First-principles data

Calculations on cubic PbSc3 in Pm-3m, no. 221 with HISS yield a lowest optical phonon at the zone centre (negative if imaginary) of 120.8 cm⁻¹.
With r²SCAN+D3(BJ)-ATM, we obtain for monoclinic InBi2SbSe6 in Pm, no. 6 a hole mass (harmonic mean over directions) of 0.682 m_e and an energy of mixing from BiSbSe3 and BiInSe3 in the P21/m structure of 7.366 meV/atom.
With rev-vdW-DF2, we obtain for Sr2Cu in Fm-3m (remark: without LO-TO splitting) a highest zone-center phonon frequency of 121 cm-1.
With DFT (PBEsol), we obtain for orthorhombic AlGaB2P4 in Amm2, no. 38 (-3% biaxial strain in (001), no Poisson relaxation) (remark: without LO-TO splitting) a highest zone-center phonon frequency of 711 cm-1.
With hybrid DFT (HSE06), we obtain for monoclinic Ga3InP3Sb in Pm, no. 6 (sheared by +2.25% between the [010] and [100] axes) a lowest optical phonon at the zone centre (negative if imaginary) of 50.73 cm⁻¹.
With DFT (r2SCAN), we obtain for monoclinic BiAgKCl6 in C2, no. 5 (remark: without LO-TO splitting) a highest zone-center phonon frequency of 259 cm-1.
With DFT (r2SCAN), we obtain for orthorhombic Cd3Be2Se2Te3 in Imm2, no. 44 (under an applied pressure of 2 GPa) a calculated smallest direct gap of 1.407 eV.
Calculations on monoclinic Al2InSe3 in C2/m, no. 12 (cell parameters taken from InAl2Te3) with rVV10 yield a lowest optical phonon at the zone centre (negative if imaginary) of 42.12 cm⁻¹.
Calculations on orthorhombic CuBa2O3 in Immm, no. 71 with DFT-LDA yield a density of states within about 0.2 eV of the Fermi level of 0.117 states/eV per atom.
Calculations on monoclinic Au2KCs3P2 in Pm, no. 6 with DFT (r2SCAN) (remark: doubtful) yield a mean electronic relative permittivity of 6.235 and a long-wavelength refractive index (mean over directions) of 2.497.
With DFT (PBEsol), we obtain for triclinic GaInCuAuTe2Se2 in P1, no. 1 a calculated band gap of 0.00 eV.
In experiments on TiAl2 (Cmmm), the volume is 16.09 Å³/atom (diffraction). With EAM (force field), we obtain for TiAl2 in Cmmm a volume of 16.6 Å³/atom.
With DFT (r2SCAN), we obtain for rhombohedral PbIn2CaBr6 in R3, no. 146 (+1.5% strain applied along the [0001] axis) a lowest optical phonon at the zone centre (negative if imaginary) of 32.06 cm⁻¹, a mean electronic relative permittivity of 3.969, a long-wavelength refractive index (mean over directions) of 1.992 and a birefringence (extraordinary less ordinary index) of -0.032.
Calculations on tetragonal AgIrTi4 in P4/mmm, no. 123 with DFT (r2SCAN) yield a formation energy of -0.41 eV/atom.
With optB86b-vdW, we obtain for orthorhombic V4CoTiHf2Ge4 in Amm2, no. 38 (under an applied pressure of 15 GPa) a density of states within about 0.4 eV of the Fermi level of 0.715 states/eV per atom.
Calculations on In3GaN4 in R3m with DFT (r2SCAN) yield a volume of 14.5 Å³/atom.